formula, symmetry, case, method, remark, result, expt.
Ti12Cd2TlSn, No. 187, -, r²SCAN, -, V/N 17.9 Å³/atom, -
MoRuN2, No. 194, -, PET-OMat-S (machine-learned potential), -, incompressibility 285 GPa, -
Ti2SiGe, No. 187, biaxially strained by -1.6% in the (0001) plane, LDA, -, V/N 16.2 Å³/atom, -
V2Mn3CoGa2, R3m, -, PBEsol, -, a-axis length 4.029 Å; c 19.77 Å; ρ_calc 8.335 g cm⁻³; mean nearest-neighbour distance 2.452 Å, -
GaBP2, R3m, -, rSCAN, without LO-TO splitting, maximum zone-center phonon frequency (no LO-TO splitting) 730 cm^-1, -
Zn2STe, No. 156, -, PET-OMat-S (machine-learned potential), without LO-TO splitting, maximum zone-center phonon frequency (no LO-TO splitting) 273 cm^-1, -
K2Nb4Cr2O13, No. 12, -, PBE+U, -, magnetic moment per atom 0.00 μB/atom, -
CoPtPdRu, No. 47, same cell size and shape as CoPtPdNi, LDA, -, magnetic moment per atom 0.44 μB/atom, -
AsP, -, "sheet, -1.5% biaxial strain in its plane", PBE+D3, -, calculated energy gap 0.32 eV, -
8H-SiC, No. 186, -3% uniaxial strain parallel to [0001], PBEsol, -, calculated minimum direct energy gap 2.733 eV, "unstrained SiC (cubic, F-43m): smallest direct gap 6.0 eV (300 K)"
Co2GeSi, P21, -1.6% biaxial strain in the (100) plane, PBE, -, a-axis length 4.605 Å; b 4.465 Å; c 4.478 Å; ρ_calc 7.885 g cm⁻³; mean nearest-neighbour distance 2.330 Å; minimum first-shell distance around Si 2.309 Å, -
CuCdVO4, No. 63, -, PBE+U, -, magnetic moment per atom 0.00 μB/atom, -
willemite-II Si3N4, -, biaxially strained by +1% in the (001) plane, PET-OMAD-S+D3(BJ) (machine-learned potential), -, ΔE vs. the undeformed cell 2.096 meV per atom; average in-plane stress (σ_xx + σ_yy)/2 (tensile > 0) 3.614 GPa, -
BAl3Sb4, No. 25, -, r²SCAN, -, E_f 0.33 eV per atom, -
GeSi2O6, No. 5, "+3% strain along the [100] axis, no transverse cell relaxation", PBE, -, lowest zone-center optical phonon frequency (negative if imaginary) 104.5 cm^-1, -
geikielite (MgTiO3), R-3, -, PET-OMat-S (machine-learned potential), -, V/N 10.5 Å³/atom, volume 10.25 Å³/atom (diffraction)